Simulation summary

Task: estimate the PW91 result for anatase hafnium oxide.
Answer: bulk elastic modulus 184 GPa
Experiment gives HfO2 (PbCl2 type, Pnma) a bulk modulus of 340 GPa.

Q: What does DFT-LDA give for NaInGeS4 (space group P63) (at 4 GPa) (remark: doubtful)?
A: The hole effective mass (harmonic mean over directions) is 1.415 mₑ.

Task: estimate the DFT (PBEsol) result for orthorhombic HfWTi2O8 (space group Pmmm, No. 47) (remark: doubtful).
Answer: density of states within about 0.4 eV of the Fermi energy 0.408 states/eV per atom and electron spin polarization in an energy window around EF 27.80 %

Task: estimate the GW (G0W0 from PBE) result for tetragonal barium titanate (+0.5% isotropic strain within the (100) plane).
Answer: computed min. direct gap 3.846 eV
In the lab, unstrained BaTiO3 (tetragonal, P4mm) shows a smallest direct gap of 3.05 eV (single crystal, 298 K, from k^2 extrapolation, optical absorption edge).

Q: What does DFT (PBEsol) give for monoclinic InAlO3 (space group Cm, No. 8) (under biaxial strain of +1.6% in the (010) plane, other dimensions fixed)?
A: The ⟨dNN⟩ is 1.914 Å, the smallest first-neighbour distance of aluminum is 1.800 Å and the distance from aluminum to the furthest atom in its first coordination sphere is 2.056 Å.

Task: estimate the DFT (PBE) result for monoclinic HfZrTi2N4 (space group Cm, No. 8) (ε_[010] = +1.5%, uniaxial).
Answer: density of states within about 0.2 eV of the Fermi energy 0.398 states/eV per atom

Task: estimate the r2SCAN meta-GGA result for tetragonal CoGa2 (space group P4/mmm, No. 123) (lattice parameters set to AgGa2 values).
Answer: total magnetic moment per atom 0.4 Bohr magnetons per atom

Q: What does DFT-LDA give for omega-phase titanium (ε_[11-20] = +1%, uniaxial)?
A: The computed band gap Eg is 0.0 eV.
Experimentally, unstrained Ti (hexagonal) has a band gap of 0 eV (a metal, no gap).

Task: estimate the GFN1-xTB (tight binding) result for rock-salt TiC (space group Fm-3m) (+3% biaxial strain in the (111) plane) (remark: without LO-TO splitting).
Answer: highest phonon wavenumber at q = 0 (without LO–TO splitting) 341 cm⁻¹

Task: estimate the GLLB-SC result for a sheet of WMoTe4 (+3% uniaxial strain along a shortest lattice vector) (remark: doubtful: the k-points may have missed a band edge, or a crossing of bands).
Answer: hole effective mass (harmonic mean over directions) 0.506 mₑ

Task: estimate the WC result for Fe2Co4InSi (space group R-3m) (remark: doubtful: it includes the strain energy of another functional's geometry).
Answer: E_f -0.1 eV/atom

Q: What does DFT (PBEsol) give for rhombohedral InBN2 (space group R3m, No. 160) (at 2.5 GPa)?
A: The average volume per atom is 10 Å^3/atom.

Task: estimate the DFT (PBE) result for cubic Al4SbAs3 (space group P-43m, No. 215) (ε_[001] = -3%, uniaxial).
Answer: density 3.794 g/cm3, ⟨dNN⟩ 2.514 Å, smallest first-neighbour distance of arsenic 2.498 Å, distance from arsenic to the furthest atom in its first coordination sphere 2.501 Å and mean transverse strain ε_trans 0.998 %

Task: estimate the GFN1-xTB (tight binding) result for tetragonal germanium (space group I4/mmm, No. 139).
Answer: average volume per atom 26 Å^3/atom
When Ge (Fd-3m) is measured, the volume is 22.63 Å³/atom (diffraction).

Task: estimate the DFT (PBE) result for spinel ZnCr2Se4.
Answer: E_f -0.6 eV/atom

Task: estimate the DFT (PBE) result for rhombohedral InGa3P2Sb2 (space group R3m, No. 160).
Answer: E_f -0.2 eV/atom